DFT results

Compound & Space group & System & Functional & Remark & Result & expt. \\
\hline
rhombohedral Pd3Mo & No. 166 & - & HSEsol & - & calculated band gap 0.00 eV & - \\
tetragonal Sc3B2N5 & No. 119 & - & HSE06 & - & density 3.601 g/cm³; mean distance to the nearest neighbour 1.873 Å; lattice constant a 3.007 Å; lattice constant c 23.10 Å; mean distance from the B site to its 4 nearest neighbours 1.712 Å & - \\
Ruddlesden–Popper SRO327 & No. 139 & +1% biaxial strain in the (110) plane & r²SCAN+D3(BJ) & - & calculated band gap 0.00 eV & - \\
rock-salt SrS & Fm-3m & - & LDA & - & hole mass (harmonic mean over directions) 0.500 m_e & - \\
tetragonal IrMn3 & No. 139 & - & PBEsol & - & density of states within about 0.2 eV of the Fermi level 1.387 states/eV per atom; spin polarisation near the Fermi level 7.46 %; largest spin moment on one atom 0.511 μB & IrMn3 (L12 (AuCu3 type), Pm-3m): ordered moment 2.6 μB (for Mn) \\
rhombohedral AlPdAg2Sc4 & No. 166 & - & AM05 & - & density of states within about 0.2 eV of the Fermi level 0.818 states/eV per atom & - \\
Fe3Sn2 & R-3m & -3% biaxial strain in the (0001) plane & mBEEF & - & density of states within about 0.2 eV of the Fermi level 0.394 states/eV per atom; spin polarisation near the Fermi level -7.79 %; largest spin moment on one atom 2.282 μB & unstrained Fe3Sn2 (rhombohedral, R-3m): ordered moment 2.02 μB (for Fe, 4.2 K) \\
tetragonal ordered Mg0.5Cd0.5Se & No. 115 & on the lattice of MgCdS2 & r2SCAN & - & hole mass (harmonic mean over directions) 0.445 m_e & - \\
rhombohedral Sc2Mg3O6 & No. 160 & - & PBEsol & - & calculated band gap 2.55 eV & - \\
tetragonal Pt2FeMn3 & No. 123 & - & PBEsol & doubtful & magnetocrystalline anisotropy (positive for an easy axis) 0.382 meV/atom; magnetocrystalline anisotropy per volume (positive for an easy axis) 4.713 MJ/m³ & - \\
tetragonal Sn3SrBa2O9 & No. 123 & - & SCAN & doubtful: it includes the strain energy of another functional's geometry & formation energy -2.53 eV per atom & - \\
tetragonal Au12MoCr2 & No. 87 & - & r2SCAN & - & density of states within about 0.4 eV of the Fermi level 0.513 states/eV per atom; spin polarisation near the Fermi level 43.87 %; largest spin moment on one atom 3.880 μB & - \\
cubic SnCuNi2 & No. 216 & - & r2SCAN & - & volume 13.1 Å³ per atom & SnCuNi2 (Fm-3m): volume 13.05 Å³/atom (diffraction) \\
Si2CGe & Pmc21 & -1% biaxial strain in the (100) plane & r2SCAN & - & density of states within about 0.2 eV of the Fermi level 0.053 states/eV per atom; energy relative to the unstrained cell 3.147 meV/atom; mean in-plane stress, positive in tension -3.386 GPa & - \\
orthorhombic Cu2SrO3 & No. 59 & -1% uniaxial strain along [001] & MS1 & - & density of states within about 0.4 eV of the Fermi level 0.294 states/eV per atom & - \\
tetragonal Sc5P4S & No. 139 & at 9 GPa & r²SCAN+rVV10 & - & density of states within about 0.2 eV of the Fermi level 0.181 states/eV per atom & - \\
Pb2CGe & R3m & +1.5% uniaxial strain along [0001] & r2SCAN & - & volume 25.4 Å³ per atom & - \\
triclinic C3H7PO2 & No. 2 & at 4 GPa & LDA & - & hole mass (harmonic mean over directions) 1.648 m_e & - \\
La2OsRhSi4 & Amm2 & - & AM05 & doubtful: it includes the strain energy of another functional's geometry & formation energy -0.89 eV per atom & - \\
monoclinic Ga2B3N5 & No. 8 & +1.5% biaxial strain in the (010) plane & PBEsol & - & volume 8.0 Å³ per atom & - \\
BaNdPt4 & F-43m & - & PBEsol & - & volume 19.6 Å³ per atom & - \\
tetragonal HgBe4Te5 & No. 119 & - & MGGAC & - & mean electron effective mass 1.02 electron masses & - \\
monoclinic Al2GaBN4 & No. 10 & - & RPA@r²SCAN & - & formation energy -0.44 eV per atom & - \\
tetragonal indium(II) telluride & No. 140 & +2.4% uniaxial strain along [001], other dimensions held & r2SCAN & - & calculated smallest direct gap 0.371 eV & unstrained InTe (tetragonal TlSe-type, I4/mcm): band gap 0.4 eV (77 K, scanning tunnelling spectroscopy) \\